Simulation summary

compound	space group	system	functional	remark	result	measured
Mg2Zn2SSe3	Cm, No. 8	-	GLLB-SC	-	electron effective mass 0.17 m_e	-
Ag2BrI	-	sheet, two layers, turned 180°, I over a hollow	r2SCAN+D3(BJ)	-	lattice constant a 4.384 Å; mean distance to the nearest neighbour 2.774 Å; height between the outermost atoms 11.16 Å; spacing of the two layers' centres 7.101 Å	-
BaSrSb4	P-1, No. 2	2 + 2 superlattice	MS-PBEl	-	density of states within about 0.4 eV of the Fermi level 0.185 states/eV per atom	-
Ta4Al3Si3	P2/m, No. 10	1 + 1 superlattice	PBEsol	-	density of states within about 0.4 eV of the Fermi level 0.459 states/eV per atom	-
B19 WIr	-	-	PBEsol	-	volume 14.7 Å³/atom	volume = 14.78 Å³/atom (diffraction)
LiCuAl2S4	I-4, No. 82	-	PET-OMat-S (machine-learned potential)	-	bulk modulus 63 GPa	-
TiCo3	I4/mmm, No. 139	-	MACE-MPA-0 (machine-learned potential)	-	formation energy -0.23 eV/atom	-
Ag2SnAsP	P2/m	1 + 1 superlattice	OFR2	doubtful: the k-mesh, or the interpolation on it, may be too coarse	density of states within about 0.4 eV of the Fermi level 0.395 states/eV per atom	-
Ba2ZrTiO6	P4/mmm, No. 123	1 + 1 superlattice	MS-PBEl	-	calculated band gap 2.15 eV	Ba2ZrTiO6 (alloy, Pm-3m): band gap = 3.3 eV (diffuse reflectance)
Sr2Pd4ZnGe3	P-4m2, No. 115	-	vdW-DF3-opt1	doubtful: it includes the strain energy of another functional's geometry	formation energy -0.71 eV/atom	-
Fe2CuCo2NiCdGa	Pmm2, No. 25	1 + 1 superlattice	SevenNet-l3i5 (machine-learned potential)	-	elastic Debye temperature 337.7 K	-
WMoRuRh	P4/mmm, No. 123	2 + 2 superlattice	r²SCAN	-	volume 14.7 Å³/atom	-
W2C	Pbcn, No. 60	-	PET-MAD-S 1.6 (machine-learned potential)	-	formation energy -0.04 eV/atom	W2C (phase not stated): formation enthalpy = -6.3 kcal/mol, or -0.0911 eV/atom (298 K, combustion calorimetry)
Cu2GeSSe2	Cmc21	-	r²SCAN	-	lattice constant a 11.58 Å; lattice constant b 6.660 Å; lattice constant c 6.348 Å; density 5.287 g/cm³; mean distance to the nearest neighbour 2.301 Å; mean distance from S to its 4 nearest neighbours 2.309 Å	-
HfTe2	P63mc	-	PBEsol	-	formation energy -0.81 eV/atom	-
TiTaRe4	F-43m, No. 216	-	PET-OMAD-S (machine-learned potential)	-	volume 16.0 Å³/atom	-
Ca2HfTiSb4	P21/m	2 + 2 superlattice	PBEsol	-	formation energy -0.70 eV/atom	-
SrH2S2	-	sheet	PET-OMAD-S+D3(BJ) (machine-learned potential)	-	formation energy -0.95 eV/atom	-
SiS2	-	freestanding sheet, two layers, parallel, S over S	r2SCAN+D3(BJ)	-	ionization potential 6.73 eV	-
HfZrCSi	Pm, No. 6	-	SevenNet-l3i5 (machine-learned potential)	-	elastic Debye temperature 429.1 K	-
PbSeS	P21212	2 + 2 superlattice	r2SCANh	-	median energy of the optical transitions 4.333 eV	-
beta-cristobalite-type GeO2	I-42d, No. 122	-	PBEsol	doubtful: two programs disagree under PBEsol	hole mass (harmonic mean over directions) 2.821 m_e	-
tetragonal CaCl2	-	-	WC	-	calculated band gap 5.25 eV	CaCl2 (Pnnm): band gap = 10.5 eV (single crystal, XPS and quantum yield)
CsRbZn2SbP	P-3m1, No. 164	2 + 2 superlattice	SCAN+rVV10	-	calculated band gap 0.00 eV	-